Simulation summary

With vdW-DF-cx, we obtain for a sheet of ZnGeSb$_{2}$ (P-4m2) (2 ML) a theoretical energy band gap of 0.00 eV.
Calculations on HgPb2Sn (Cm) with PBEsol yield a N(E$_{F}$) of 0.496 states/eV per atom and a mean magnitude of the group velocity on the Fermi surface of 10.36 10⁵ m/s.
As measured, InSb (F-43m) has a volume of 33.85 Å³/atom (diffraction). Calculations on zincblende indium antimonide (F-43m) with PBE yield an average volume per atom of 36.6 Å³/atom.
Calculations on SnPbGe$_{2}$Se$_{4}$ (Pm) with rVV10 yield a ΔH$_{f}$ of -0.36 eV atom⁻¹.
With PBE, we obtain for Cr$_{2}$Mo$_{2}$FeCoB$_{4}$ (P2/m) a theoretical energy band gap of 0.00 eV.
With r2SCAN+D3(BJ), we obtain for a sheet of PbF$_{4}$ (lead tetrafluoride) (I4/mmm) (3 ML) a ⟨d$_{NN}$⟩ of 2.044 Å, a separation of the outermost nuclei along the surface normal of 11.76 Å and an average interlayer spacing of 3.928 Å.
In experiments on GaSe (R3m), the band gap is 2.3 eV (film, doped, 3 layers, 77 K, Scanning tunnelling spectroscopy). Calculations on a sheet of γ-gallium selenide (R3m) (2 ML) with HSE06@PBE yield a theoretical minimum direct energy gap of 2.389 eV.
Calculations on a (110)-oriented surface of BaThTe$_{4}$ (C2/m) (17.1 Å thin film) with r2SCAN yield a γ$_{surf}$ of 0.60 J m-2.
In experiments on MoTe2 (P63/mmc), the ionisation energy is 4.9 eV ((0001) face, photoemission). With rev-vdW-DF2, we obtain for a sheet of 2H-MoTe2 (P63/mmc) (4 layers) an ionization energy of 5.02 eV.
Calculations on a $\mathrm{Vac_{Ru}}^{×}$ center in RuCuAl$_{4}$ (P4/mmm) (24-atom supercell, elemental reference states) with PET-OMAD-S (machine-learned potential) yield a formation enthalpy of 2.35 eV.
With LDA, we obtain for a (100)-oriented surface of IrCuAl$_{4}$ (I422) (6.1 Å thin film) a vacuum work function of 4.48 eV.
Calculations on a (111) film of Ta (tantalum) (roughly 13 angstroms thick) with r2SCAN yield a vacuum work function of 3.75 eV.
With PBE, we obtain for a $\mathrm{In_{Sn}}$ center in dolomite-type SrB$_{2}$SnO$_{6}$ (1-in-4 replacement) a theoretical largest energy gap near the Fermi level of 3.468 eV and a theoretical ε(lowest unoccupied) − ε(highest occupied) of 0.000 eV.
With LDA, we obtain for the (110) surface of CoNiAl2 (P4/mmm) (6.1 Å film) a net spin moment of 0.01 μB/atom.
Measurements on SiO2 (amorphous, fused silica) find a band gap of 8.7 eV. Calculations on SiO2 (I-4) with LDA yield a theoretical energy band gap of 5.68 eV.
With r2SCAN, we obtain for GeSi$_{5}$C$_{6}$ (P3m1) a theoretical largest energy gap near the Fermi level of 2.047 eV and a theoretical ε(lowest unoccupied) − ε(highest occupied) of 2.047 eV.